Computed values

[SevenNet-0 (machine-learned potential)] Cs2LiGaCl6 in Fm-3m: shear modulus (Hill average) = 7.70 GPa, Young's modulus (Hill average) = 20.64 GPa, elastic constant C11 = 25.99 GPa, elastic constant C12 = 19.25 GPa, elastic constant C44 = 13.25 GPa, Poisson's ratio (Hill average) = 0.340
[DFT-LDA] tantalum carbide in P63/mmc, started as wurtzite: bulk modulus = 282 GPa; vs experiment: TaC (Fm-3m): bulk modulus 344 GPa (room-temperature experiment of Brown et al. 1966)